{"compound": "ordered ZnS0.5Se0.5(11-20) slab", "space_group": "No. 156", "system": "3.9 Å slab", "method": "DFT-PBEsol", "surface energy [J/m2]": 0.34}
{"compound": "SnCu2Ag", "space_group": "No. 59", "method": "PET-MAD-S 1.6 (machine-learned potential)", "energy of formation [eV/atom]": 0.07}
{"compound": "beta-LiAl", "space_group": "Fd-3m", "system": "neutral Li interstitial, 32-atom cell, Al-rich", "method": "DFT (LDA)", "remark": "doubtful: it includes the strain energy of another functional's geometry", "defect formation energy [eV]": 1.86}
{"compound": "WMoS2Se2", "space_group": "P3m1", "system": "P substituting for S (next to 3 Mo), under -1.5% of biaxial strain in the (0001) plane, 1 in 8", "method": "DFT-PBEsol", "remark": "doubtful: it includes the strain energy of another functional's geometry", "substitution energy [eV]": 1.67}
{"compound": "VScAs2Br2", "space_group": "No. 6", "system": "two-dimensional structure, 1 ML", "method": "hybrid DFT (HSE06)", "remark": "doubtful", "electron affinity [eV]": 4.18}
{"compound": "tetragonal HfO2(100) slab", "system": "5.3 Å slab", "method": "SevenNet-l3i5+D3(BJ) (machine-learned potential)", "surface energy [J/m2]": 2.05}
{"compound": "CdI2-type FeBr2", "space_group": "No. 164", "system": "two-dimensional structure, 5L", "method": "rev-vdW-DF2", "density of states within about 0.2 eV of the Fermi level [states/eV per atom]": 0.954, "spin polarisation near the Fermi level [%]": -100, "largest spin moment on one atom [μB]": 3.452}
{"compound": "AlInO3", "space_group": "No. 8", "method": "SevenNet-l3i5 (machine-learned potential)", "elastic Debye temperature [K]": 455.3}
{"compound": "AlGa2N3", "space_group": "No. 119", "system": "tin-on-aluminum substitution (Sn_Al), 1-in-5 replacement", "method": "SevenNet-0 (machine-learned potential)", "substitution energy [eV]": 3.68}
{"compound": "Al3ScO6", "space_group": "No. 146", "system": "fluorine-on-oxygen substitution (F_O) (site 1 of 2), 1-in-24 replacement", "method": "SevenNet-0+D3(BJ) (machine-learned potential)", "substitution energy [eV]": 0.95}
{"compound": "NiPtGeSi", "system": "(110)-oriented slab, approximately 7 Å in thickness, {110}-oriented in the parent tetragonal frame, hafnium in place of the outermost germanium", "method": "DFT-PBEsol", "remark": "doubtful", "density of states within about 0.2 eV of the Fermi level [states/eV per atom]": 0.323}
{"compound": "CsKF2", "space_group": "P4/mmm", "method": "PET-MAD-S 1.6+D3(BJ) (machine-learned potential)", "lowest optical phonon at the zone centre (negative if imaginary) [cm⁻¹]": -49.08}
{"compound": "ScNbN2Br2", "system": "sheet", "method": "DFT (r2SCAN)", "remark": "doubtful", "ionization energy [eV]": 7.15}
{"compound": "Sn4C3Ge(11-20) slab", "space_group": "No. 160", "system": "3.8 Å slab", "method": "PBE+D3(BJ)", "ionization energy [eV]": 4.95}
{"compound": "BiCuOTe", "space_group": "No. 129", "system": "neutral copper antisite on the tellurium site (Cu_Te), 32-atom simulation cell", "method": "DFT-PBEsol", "mean outward shift of the defect site's first shell of neighbours [Å]": -0.209, "largest shift of a host atom [Å]": 0.210}
{"compound": "ordered GaSb0.75P0.25", "space_group": "No. 215", "method": "optB88-vdW", "volume [Å³/atom]": 28.0}
{"compound": "β-AlGaO3(100) slab", "system": "11.7 Å slab", "method": "DFT-PBEsol", "surface energy [J/m2]": 0.77}
{"compound": "Ag2InGaSe4", "space_group": "I-4", "system": "(100) surface, 12.0 Å film", "method": "HSE06@PBE", "ionization energy [eV]": 6.32}
{"compound": "Ga3PAs2(010) slab", "space_group": "No. 44", "system": "17.8 Å slab", "method": "HSE06@PBE", "computed band gap [eV]": 1.54}
{"compound": "AlCu2Ag2", "space_group": "No. 107", "method": "DFT (r2SCAN)", "density of states within about 0.2 eV of the Fermi level [states/eV per atom]": 0.243}
{"compound": "Ti2BaAs2O", "space_group": "No. 123", "system": "neutral titanium antisite on the arsenic site (Ti_As), 24-atom simulation cell", "method": "DFT-PBE", "mean outward shift of the defect site's first shell of neighbours [Å]": -0.078, "largest shift of a host atom [Å]": 0.226}
{"compound": "ordered In0.8Al0.2P(100) slab", "space_group": "No. 44", "system": "4.1 Å slab", "method": "DFT-PBE", "surface energy [J/m2]": 0.50}
{"compound": "ordered Zr0.5Ti0.5SSe", "space_group": "No. 156", "system": "(0001) biaxial strain, ε_∥ = -3%", "method": "PBE+D3(BJ)", "lattice constant a [Å]": 3.456, "lattice constant c [Å]": 11.77}
{"compound": "NaNdS2", "space_group": "R-3m", "system": "(11-20) surface, 4.1 Å film", "method": "DFT-PBE", "largest spin moment on one atom [μB]": 2.996}
{"compound": "GaAl5P4Sb2", "space_group": "Cm", "method": "DFT (LDA)", "remark": "doubtful: it includes the strain energy of another functional's geometry", "energy of formation [eV/atom]": -0.36}
{"compound": "HgCd2S2Te(11-20) slab", "space_group": "No. 156", "system": "8.6 Å slab", "method": "SCAN", "computed band gap [eV]": 1.41}
{"compound": "ordered Sc0.5Al0.5N", "space_group": "No. 25", "method": "DFT-PBEsol", "volume [Å³/atom]": 9.8}
{"compound": "W2Mo", "space_group": "Fmmm", "method": "DFT-PBE", "computed band gap [eV]": 0.00}
{"compound": "cubic antiperovskite Na3OCl", "system": "neutral sodium-site vacancy (V_Na), 35-atom simulation cell", "method": "PBEsol+D3(BJ)", "net spin moment of the cell [μB]": 0.997, "largest spin moment on one atom [μB]": 0.279}
{"compound": "LiCa2Mg", "space_group": "Fm-3m", "method": "DFT-PBE", "density of states within about 0.4 eV of the Fermi level [states/eV per atom]": 0.921}
{"compound": "3R-MoS2", "space_group": "No. 160", "system": "two-dimensional structure, 2L", "lab value": "MoS2 (2H monolayer, P63/mmc): ionisation energy = 6.02 eV (monolayer, UPS)", "method": "r²SCAN+rVV10", "remark": "doubtful", "ionization energy [eV]": 5.62}
{"compound": "LiGe", "space_group": "I41/amd", "system": "(001) surface, 5.7 Å film", "method": "PET-OMat-S (machine-learned potential)", "surface energy [J/m2]": 0.42}